DFT results

According to DFT (r2SCAN), NbN (niobium nitride) (Fm-3m, no. 225) has a ratio of the two largest principal plasma energies (smaller/larger) of 1, a total solar absorptance of a smooth, flat surface of 10 %, a visible light transmittance of a film 10 nm thick of 33 %, a plasmonic figure of merit −ε′/ε″ at 633 nm of 3.59, a reflectivity R(λ = 633 nm) of 90 % and a difference in %R between polarizations (λ = 633 nm) of 0 points.

According to DFT (r2SCAN), Bi12WO20 (I23, no. 197) has a crystal density of 8.88 g/cm³, an energy above the convex hull of competing phases of 64 meV/atom, a cohesive energy of 4.14 eV per atom and a density of states at the Fermi energy of 0.18 per eV per atom.

At the r²SCAN+rVV10 level, Sn4TeS3 (P-1, no. 2) shows a compression modulus of 29 GPa.

According to strained cells' levels (r²SCAN, without spin-orbit coupling), LiCuGa2Te4 (I-4, no. 82) has a deformation potential Ξ of the conduction band of 4.2 eV.

According to DFT (r2SCAN), Sr3Al2O6 (tristrontium aluminate) (I4/mmm, no. 139) has a modulus of rigidity (G) of 76 GPa and an elastic modulus of 191 GPa.

At the Kwant, on bands from HSE06 with spin-orbit coupling level, BiSb3S6 (P21/m, no. 11) (plane: (0 0 1), donors: 5, acceptors: 5, bias: 0.3, permittivity: 12) (remark: for an indirect gap, without phonons, with a chosen permittivity of 12) shows a tunnelling resistance at zero bias of 3.3 log₁₀ of Ω cm² and a forward peak current density of the tunnel junction of -5.8 log₁₀ of A/cm².

According to r²SCAN, for the best-conducting or the mean polarisation, Fe13Ge2 (C2/m) (wavelength: 633, thickness: 10) (remark: above a zero of ε1 at 2.56 eV that is too damped to count) has a lowest plasmon energy for the electric field along the most conductive direction or averaged over directions of 16.74 eV.

At the HSE06 with spin-orbit coupling where it matters, at 300 K level, AgZnInTe3 (Cm, no. 8) shows a conduction-band DOS effective mass from HSE06 of 0.09 m₀.

According to r²SCAN, on the structure from HSEsol, Tl3AsSe4 (Pnma, no. 62) has a r2SCAN electronic dielectric constant ε_∞ of 8.94.

At the r²SCAN+rVV10 level, Ca2Sn3O8 (C2/m, no. 12) shows a modulus of rigidity (G) of 52 GPa and an elastic modulus of 136 GPa.

According to hybrid DFT (HSE06), Sr5(PO4)3F (P63/m) has a computed direct band gap of 7.15 eV.

At the Boltzmann equation in the hybrid HSE06 level, MgNb2O6 (Pbcn) shows a relative coherence contribution to the lattice thermal conductivity at 300 K (BTE, HSE06) of 11.47 %, a ratio of largest to smallest principal lattice thermal conductivity at 300 K from the phonon Boltzmann equation at the HSE06 level of 1.68, a LTC in the most thermally resistive direction at 300 K from the phonon Boltzmann equation at the HSE06 level of 4.56 W/m-K, a mean relative phonon linewidth at 300 K (BTE, HSE06) of 1.78 %, a direction-averaged lattice thermal conductivity κ_lat at 300 K from the HSE06 phonon BTE of 5.65 W/m-K and an orientation-averaged phonon thermal conductivity at 300 K for a crystallite size of 20 nm, calculated with the HSE06 hybrid functional of 2.79 W/m-K.

Experiment gives Ca2GeO4 (cunyite, Pnma) a thermal conductivity of 0.03 W/(cm K) (298 K, Cr4+-doped laser crystal). According to hybrid DFT (HSE06), Ca2GeO4 (calcium orthogermanate) (P-3m1, no. 164) has a κ_ph(300 K) along a from HSE06 Boltzmann transport calculations of 2.96 W/m-K, a BTE-calculated LTC along the b axis at 300 K using HSE06 of 2.96 W/m-K, a BTE-predicted c-direction phonon thermal conductivity κ_ph at 300 K in HSE06 of 6.57 W/m-K, a Λ_50 at 300 K (phonon BTE, HSE06) of 13.4 nm, an average isotopically pure lattice thermal conductivity at 300 K (BTE, HSE06) of 4.23 W/m-K and a four-phonon scattering fraction for heat-carrying phonons at 300 K (BTE, HSE06) of 10.2 %.

Measurements on CuGaS2 (I-42d) find a thermal conductivity of 9.3 W/(m K) (295 K). According to DFT (r2SCAN), chalcopyrite copper gallium sulfide has a lattice thermal conductivity along the a axis at 300 K from the Boltzmann transport equation with r2SCAN of 10.65 W/m-K, a lattice thermal cond. κ_latt ∥ b (T = 300 K, r2SCAN, Boltzmann eq.) of 10.65 W/m-K, a lattice thermal conductivity along the c axis at 300 K (BTE, r2SCAN) of 11.91 W/m-K, a phonon mean-free-path at a normalised accumulated thermal conductivity of 0.5 at 300 K (Peierls–Boltzmann equation, r²SCAN) of 218.1 nm, an isotropic average of the lattice thermal conductivity tensor at 300 K without isotopic disorder (phonon Boltzmann equation, r2SCAN meta-GGA) of 11.14 W/m-K and a Γ_4ph/Γ_total of heat-carrying phonons at 300 K (r2SCAN, BTE) of 13.7 %.

According to r²SCAN+rVV10, rock-salt HgTe (Fm-3m) has a difference in %R between polarizations (λ = 555 nm) of 0 points.

According to r²SCAN+U, CrSnAsO6 (P-31c, no. 163) has a cell volume per atom of 10.2 Å³ per atom.

According to r²SCAN, with independent particles, Ba4Sc3O10 (I4/mmm, no. 139) has a film k at 248 nm of 0.03 and a film refractive index at 248 nm of 2.26.

According to r²SCAN+rVV10, orthorhombic silicon phosphide (Cmc21, no. 36) has a net spin moment of 0.00 μ_B/atom.

According to DFT (r2SCAN), FeAs4 (C2/m) has an enthalpy of formation of -0.07 eV per atom.

Experiment gives LaZnPO (P4/nmm) a band gap of 1.5 eV (approximate). According to hybrid DFT (HSE06), LaZnPO (P4/nmm, no. 129) has a computed VBM–CBM gap of 1.41 eV.

Experiment gives MgSiO3 (enstatite, Pbca) a band gap of 8.8 eV (300 K, normal-incidence specular reflectance). According to r²SCAN0, MgSiO3 (Pbcn) has a computed VBM–CBM gap of 7.93 eV.

At the DFT (r2SCAN) level, the (101) surface of Sc2GaAs (Cmcm, no. 63) shows a specific surface energy of 1.00 J/m².

According to DFT (r2SCAN), the (100) surface of Ba2Ru3O8 (C2/m, no. 12) has a specific surface energy of 0.72 J/m².

At the strained cells' stresses (r²SCAN+rVV10) level, La3AgSnS7 (P63, no. 173) shows a longitudinal modulus used as AMSET input of 106 GPa.

According to DFT (r2SCAN), Cs2ZrSe3 (Cmcm, no. 63) has a cell volume per atom of 38.0 Å³ per atom.

According to DFT (r2SCAN), the (101) surface of CuGaSeS (I212121) has a specific surface energy of 0.51 J/m².

According to r²SCAN+rVV10, Be2Sn2As3P (C2, no. 5) has a cell volume per atom of 21.4 Å³ per atom.

At the Boltzmann equation in r²SCAN level, MgAl10O16 (R3m, no. 160) shows an off-diagonal share of the lattice thermal conductivity at 600 K from r2SCAN Boltzmann transport of 15.00 %, a lattice thermal conductivity anisotropy ratio κ_max/κ_min at 600 K (BTE, r2SCAN) of 1.11, a smallest principal value of the lattice thermal conductivity tensor at 600 K from the Boltzmann transport equation with r²SCAN of 10.66 W/m-K, a mean phonon Γ/ω at 600 K (r2SCAN BTE) of 1.90 % and a r2SCAN direction-averaged lattice thermal conductivity κ_L at 600 K of 11.4 W/m-K.

According to DFT (r2SCAN), Hf2Pd3Au (P4mm, no. 99) (no spin) has a compression modulus of 175 GPa.

At the DFT (r2SCAN) level, the (110) surface of Ti2SnO6 (P42/mnm, no. 136) shows an ionization potential of 7.85 eV.

According to r²SCAN+rVV10, the (01-12) surface of Ag6MnCl12 (R-3) has a WF of 6.74 eV.

According to DFT (r2SCAN), LaGaTe2 (P21/m, no. 11) has a modulus of rigidity (G) of 31 GPa and an elastic modulus of 76 GPa.